Simulation summary

| Formula | Symmetry | System | Theory | Remark | Result | expt. |
|---|---|---|---|---|---|---|
| B2BaMgS6Sr | Cm | (100) in-plane biaxial strain of -1% | PBEsol | - | theoretical energy gap 1.45 eV | - |
| C15 CaAl2 | Fd-3m | - | r2SCAN | - | near-Fermi-level density of states (DOS, window half-width ≈ 0.2 eV) 0.434 states/eV per atom; intraband plasma frequency ωp (isotropic average) 6.006 eV; ρ0λ averaged over transport directions 11.79 10⁻¹⁶ Ω m² | - |
| gallium orthoniobate (GaNbO4) | F-43m | - | PBEsol | - | isotropic Poisson ratio (VRH) 0.412; polycrystalline longitudinal sound velocity 6.739 km/s; polycrystalline transverse sound velocity 2.612 km/s; Debye temperature ΘD from the average sound velocity 301.7 K | - |
| Cd2PbRb2Se4 | C2/m | +3% strain applied along the [010] axis | r2SCAN+rVV10 | - | strain energy per atom 3.656 meV/atom; uniaxial stress (+ tensile, − compressive) 1.268 GPa | - |
| Au2Ti5W | P-4m2 | - | PET-OMat-S (machine-learned potential) | without LO-TO splitting | highest optical phonon frequency at Γ 320 1/cm | - |
| C5Si2Sn | Amm2 | - | HSE06 | - | theoretical energy gap 0.00 eV | - |
| Pd3Ta | Pmmn | - | EAM (force field) | without LO-TO splitting | highest optical phonon frequency at Γ 201 1/cm | - |
| AgInLaMg | F-43m | - | r2SCAN | - | near-Fermi-level density of states (DOS, window half-width ≈ 0.2 eV) 0.405 states/eV per atom; Fermi velocity averaged over the Fermi surface 6.761 10⁵ m/s; arithmetic mean of the Voigt and Reuss shear moduli 19.61 GPa; Hill-averaged Young's modulus 52.77 GPa; elastic stiffness coefficient c11 77.44 GPa; elastic stiffness coefficient c12 46.61 GPa | - |
| AgPt4Ti5 | Pmmm | - | PBEsol | - | incompressibility 195 GPa | - |
| C3SSe2Y6 | C2/m | external pressure of 1.5 GPa | MACE-MPA-0 (machine-learned potential) | - | volume per atom 19.6 Å3/atom | - |
| niobium(II) sulfide (NbS) | P6_3/mmc | from an initial WZ structure | PET-OMat-S (machine-learned potential) | - | energy relative to the NiAs-type phase 399.9 meV/atom | - |
| BrCdI3Zn | P1 | - | r2SCAN+D3(BJ) | doubtful | hole effective mass mh* harmonically averaged over directions 0.899 m₀ | - |
| Al2AsIn2N2P | Pmm2 | (100) in-plane biaxial strain of +1% | r2SCAN | - | a-axis lattice constant 3.795 Å; b 7.168 Å; c-axis lattice parameter 5.285 Å; density 4.822 g/cm^3; nearest-neighbor distance averaged over all atoms 2.153 Å; shortest Al–neighbor distance in the first coordination shell 1.995 Å | - |
| C2GeSTi4 | P-6m2 | - | LDA | - | E_f -1.18 eV/atom | - |
| defect chalcopyrite magnesium gallium selenide | - | - | r2SCAN | - | theoretical energy gap 2.48 eV | band gap 2.96 eV (defect chalcopyrite-like, tetragonal, powder, 300 K, UV-Vis-NIR diffuse reflectance) |
| BaPdO3 | P63mc | - | r2SCAN | - | volume per atom 15.1 Å3/atom | - |
| rock-salt baria | - | external pressure of 4 GPa | HSE06 | - | theoretical energy gap 3.18 eV | BaO (rocksalt, Fm-3m) at ambient pressure: band gap 4.0 eV |
| Al2AsBP2 | I-4m2 | - | r2SCAN | - | density 3.087 g/cm^3; nearest-neighbor distance averaged over all atoms 2.236 Å; a-axis lattice constant 3.656 Å; c-axis lattice parameter 16.23 Å; average distance from the B site to its 4 nearest neighbors 2.121 Å | - |
| BeSe2Te2Zn3 | Pmm2 | - | r2SCAN+rVV10 | - | E_f -0.64 eV/atom | - |
| C2NbTi | R-3m | - | AM05 | - | E_f -0.80 eV/atom | - |
| zinc-blende boron monophosphide | - | +2% strain applied along the [110] axis | r2SCAN | - | strain energy per atom 5.589 meV/atom; uniaxial stress (+ tensile, − compressive) 7.545 GPa | - |
| Sc4SiGe3 | Cm | - | PET-OMAD-S (machine-learned potential) | - | polycrystalline transverse sound velocity 3.658 km/s; Debye temperature ΘD from the average sound velocity 457.3 K | - |
| aluminium thiophosphate (AlPS4) | I-4 | - | r2SCAN | - | volume per atom 22.7 Å3/atom | AlPS4 (P222): volume 23.99 Å³/atom (diffraction) |
| C4Ge2HfTi | P3m1 | - | AM05 | - | theoretical energy gap 1.15 eV | - |
| indium(II) telluride-II | - | (111) in-plane biaxial strain of +1.2% | MACE-MPA-0 (machine-learned potential) | without LO-TO splitting | highest optical phonon frequency at Γ 65 1/cm | - |
| As2Li3Y | P-3m1 | - | HSE06 | - | theoretical lowest direct band-gap energy E_dir 1.780 eV; hole effective mass mh* harmonically averaged over directions 0.270 m₀; arithmetic mean of the Voigt and Reuss shear moduli 49.62 GPa; Hill-averaged Young's modulus 116.2 GPa; elastic stiffness coefficient c11 133.5 GPa; elastic stiffness coefficient c12 25.68 GPa | - |
| TiV2Si2 | P4/mbm | - | SOGGA11 | - | volume per atom 14.5 Å3/atom | - |
| RuSe2 | Pnnm | - | PET-MAD-S 1.6 (machine-learned potential) | - | volume per atom 18.4 Å3/atom | RuSe2 (Pa-3): volume 17.42 Å³/atom (diffraction) |
| CaZnSn | P63/mmc | - | r2SCAN | - | near-Fermi-level density of states (DOS, window half-width ≈ 0.2 eV) 0.154 states/eV per atom | - |
| FI2KSn | P2_1/m | - | LDA | - | E_f -1.73 eV/atom | - |
| AuIn2 | P4/mmm | - | PBEsol | - | E_f -0.13 eV/atom | AuIn2 (Fm-3m): formation enthalpy -18 kcal/mol (298.15 K) |
| HgIn2SnI4 | C2/m | - | r2SCAN | - | hole effective mass mh* harmonically averaged over directions 0.355 m₀; highest Γ-point phonon frequency of the simulation cell 106.1 1/cm | - |